{"compound": "MnCo2Al", "space_group": "Fm-3m", "method": "vdW-DF2", "magnetic moment [μB per atom]": 1.00, "experimental value": "saturation moment per atom 1.002 μB (polycrystal, 4.2 K, magnetisation at 70 kOe)"}
{"compound": "Ge2Sn2S3Se", "space_group": "R3m, no. 160", "system": "shear strain of +3.38% between the [1-100] and [0001] directions", "method": "r²SCAN", "remark": "doubtful: it relaxed to a cell whose proportions differ from the given one's by over 8%", "lowest optical phonon at the zone centre (negative if imaginary) [cm⁻¹]": 35.09}
{"compound": "Hf2Pt2TlSb", "space_group": "I-42d, no. 122", "method": "LDA", "theoretical band gap [eV]": 0.76}
{"compound": "BaCaBiH", "space_group": "P-6m2, no. 187", "method": "MACE-MPA-0 (machine-learned potential)", "volume [Å³ per atom]": 30.0}
{"compound": "NaAgS", "space_group": "F-43m, no. 216", "method": "r²SCAN", "volume [Å³ per atom]": 20.5}
{"compound": "CO2 (carbon dioxide)", "space_group": "R-3m, no. 166", "method": "r²SCAN+D3(BJ)", "remark": "without LO-TO splitting", "highest zone-center phonon [cm⁻¹]": 2345, "experimental value": "CO2 (alpha-CO2 (cubic), Pa-3): highest zone-centre phonon 2344 cm⁻¹ (film, 65 K, infrared transmission spectroscopy)"}
{"compound": "Sr2MgIn3", "space_group": "Cm, no. 8", "method": "r²SCAN", "phonon-limited resistivity at 300 K [μΩ cm]": 38.6}
{"compound": "alpha-oxygen", "space_group": "C2/m, no. 12", "system": "3 GPa", "method": "LDA", "magnetic moment [μB per atom]": 1.00}
{"compound": "CaBi2S4", "space_group": "C2/m, no. 12", "method": "LDA", "volume [Å³ per atom]": 26.8}
{"compound": "YCuRh2C", "space_group": "P4/mmm", "method": "GGA-PBEsol", "elastic constant C33 [GPa]": 222.4, "elastic constant C44 [GPa]": 21.81, "Poisson's ratio (Hill average)": 0.398, "longitudinal speed of sound in a polycrystal [km/s]": 5.257, "transverse speed of sound in a polycrystal [km/s]": 2.164, "elastic Debye temperature [K]": 303.4}
{"compound": "Ni2Fe3", "space_group": "Immm", "method": "GGA-PBEsol", "remark": "without LO-TO splitting", "highest zone-center phonon [cm⁻¹]": 291}
{"compound": "Ta6AgSn", "space_group": "Pm-3", "method": "SevenNet-0 (machine-learned potential)", "lowest optical phonon at the zone centre (negative if imaginary) [cm⁻¹]": 92.20}